Calculated properties

[LDA] NiCuIn (space group P3m1), (11-20) surface, 6.3 Å film: DOS within ~0.2 eV of E_F = 0.526 states/eV per atom
[r2SCAN] ordered Hf0.4Zr0.2Ti0.4N (space group C2/m, monoclinic), substitutional Nb impurity at the Ti site (Nb(Ti)), 1 in every 6 substituted: a-axis lattice constant = 9.935 Å, unit-cell parameter b = 4.448 Å, lattice parameter c = 7.030 Å, avg. dopant–NN distance (6 neighbors) = 2.278 Å, relative variation of the volume per atom = 0.675 %
[HSE06] Fe2SbAsS2 (space group P21): calculated band gap = 1.39 eV
[PBEsol] bcc Ta: a-axis lattice constant = 3.285 Å, theoretical density = 16.95 g/cm^3, average nearest-neighbor distance = 2.845 Å, average distance from Ta to its 8 nearest neighbors = 2.845 Å [experiment: a = 3.306 Å (cubic, powder), density 16.6 g/cm³ (bulk)]
[LAK] ordered Ta0.25Nb0.75C (space group Pm-3m, cubic): atomic volume = 11.4 Å³/atom
[PBE] Ru2Ir(100) surface (space group Immm, orthorhombic), 9.5 Å thick layer: E_surf = 2.96 J/m²
[PBE0@PBE] ordered W0.5Mo0.5Se2 (space group P-6m2, hexagonal): calculated maximum bandgap in the neighbourhood of the Fermi energy = 1.905 eV, calculated gap between the highest occupied and lowest unoccupied levels = 1.905 eV [experiment: W0.5Mo0.5Se2 (monolayer, P63/mmc): optical gap 1.65 eV (monolayer, 12 K, photoluminescence)]
[RPBE] AlTaO4(010) surface (space group C2/c, monoclinic), 15.0 Å thick layer: electron affinity (EA) = 3.68 eV
[HSE06@PBE] Na2CaOF2 (space group P4/mmm, tetragonal), substitutional Ag impurity at the Na site (Ag(Na)), 1 in every 8 substituted: calculated maximum bandgap in the neighbourhood of the Fermi energy = 3.807 eV, calculated gap between the highest occupied and lowest unoccupied levels = 3.807 eV
[PBE] TaMo3N4, (10-10) film, about 7 Å thick: electron work function = 4.59 eV
[PBE] ordered PtSSe0.5Te0.5 (space group P3m1, trigonal), substitutional Br impurity at the S site (Br(S)) (site 2 of 2), 1 in every 8 substituted (remark: doubtful: it includes the strain energy of another functional's geometry): substitution energy E_sub = 0.42 eV
[PBE0@PBE] thortveitite-type In2Si2O7: calculated direct band gap = 5.469 eV
[PBEsol0] Y2ZnSe4 spinel: calculated maximum bandgap in the neighbourhood of the Fermi energy = 1.679 eV, calculated gap between the highest occupied and lowest unoccupied levels = 1.679 eV
[PBE] NiFe (space group R-3m, rhombohedral): DOS within ~0.2 eV of E_F = 0.900 states/eV per atom, average v_F = 3.486 10⁵ m/s, spin polarisation in the vicinity of the Fermi level = -62.73 %, largest local magnetic moment (spin contribution) = 2.618 μ_B [experiment: Fe0.5Ni0.5 (alloy, Fm-3m): ordered moment 2.54 μB (single crystal, for Fe, 300 K, disordered, neutron scattering)]
[LDA] Ga3AsN2(110) surface (space group Cmc2_1, orthorhombic), 10.3 Å thick layer: valence band maximum below the vacuum level = 5.56 eV
[PBEsol] Ge5SiC2 (space group P3m1), (11-20) surface, 5.4 Å film: E_surf = 0.74 J/m²
[PBE] Ti2N2O(010) surface (space group Cmc2_1, orthorhombic), 9.1 Å thick layer: valence band maximum below the vacuum level = 4.71 eV
[PBE+D3(BJ)] BiSbS3 (space group Cm, monoclinic), substitutional Cd impurity at the Bi site (Cd(Bi)) (3-fold site), 1 in every 6 substituted: a-axis lattice constant = 14.38 Å, unit-cell parameter b = 3.838 Å, lattice parameter c = 8.578 Å, avg. dopant–NN distance (3 neighbors) = 2.554 Å, relative variation of the volume per atom = -2.467 %
[PBEsol] t-ZrO2: a-axis lattice constant = 3.585 Å, lattice parameter c = 5.178 Å, theoretical density = 6.151 g/cm^3, average nearest-neighbor distance = 2.074 Å, average distance from Zr to its 4 nearest neighbors = 2.074 Å [experiment: a = 5.11 Å (tetragonal, face-centred fluorite-type cell), density 6.1 g/cm³ (tetragonal)]
[rVV10] TaTi2Se6 (space group C2/m, monoclinic), atomically thin sheet, 1 ML: electron work function = 5.15 eV
[PBEsol] ordered Sn0.5Ge0.5O2 (space group Cmmm, orthorhombic), neutral O monovacancy (V(O)) (next to 1 Ge and 2 Sn), vs. pure elements, 24 atoms/cell: defect formation enthalpy ΔH_f = 3.85 eV
[PBEsol] Pt2Ni (space group P-3m1), (0001) surface, 6.5 Å film (remark: doubtful): DOS within ~0.2 eV of E_F = 1.511 states/eV per atom
[LDA] Al2CO (space group P-6m2, hexagonal), neutral O monovacancy (V(O)), periodic cell with 32 atoms: calculated maximum bandgap in the neighbourhood of the Fermi energy = 1.389 eV, calculated gap between the highest occupied and lowest unoccupied levels = 1.389 eV
[r2SCAN] tetragonal WSi2 (space group I4/mmm, tetragonal), substitutional Sn impurity at the Si site (Sn(Si)), 25% Sn doping, +2% biaxial strain in the (001) plane: DOS within ~0.4 eV of E_F = 0.132 states/eV per atom
[PBEsol+D3] KNaH2 (space group P4/mmm): calculated band gap = 2.30 eV
[LDA] Zr2CoNiSi4 (space group Pm): DOS within ~0.4 eV of E_F = 0.403 states/eV per atom
[SCAN] rutile OsO2, substitutional Bi impurity at the Os site (Bi(Os)), 1 in every 8 substituted: DOS within ~0.4 eV of E_F = 0.425 states/eV per atom
[LDA] ordered Hf0.375Zr0.625N (space group P-6m2, hexagonal), substitutional Ti impurity at the Hf site (Ti(Hf)) (site 2 of 2), 16.7% Ti substitution: DOS within ~0.4 eV of E_F = 0.258 states/eV per atom
[PBE] B2AsSb (space group R3m, rhombohedral), substitutional Sn impurity at the Sb site (Sn(Sb)), 1 in every 7 substituted: a-axis lattice constant = 3.567 Å, lattice parameter c = 17.63 Å, avg. dopant–NN distance (4 neighbors) = 2.251 Å, relative variation of the volume per atom = -0.144 %
[LDA] Sb2S3 (space group R-3m) (remark: doubtful: the gap is so narrow that the bands may be crossed or inverted): calculated direct band gap = 0.112 eV [experiment: Sb2S3 (Pnma): smallest direct gap 1.72 eV (single crystal, optical absorption)]
[PBE] YNi2B2C(100) surface (space group I4/mmm, tetragonal), 7.0 Å thick layer: electron work function = 4.08 eV
[vdW-DF-C09] PbS (space group P6_3mc, hexagonal), neutral S monovacancy (V(S)), 36-atom supercell, Pb-rich conditions (remark: doubtful: this method may have relaxed the cell to another structure than the given one): defect formation enthalpy ΔH_f = 0.78 eV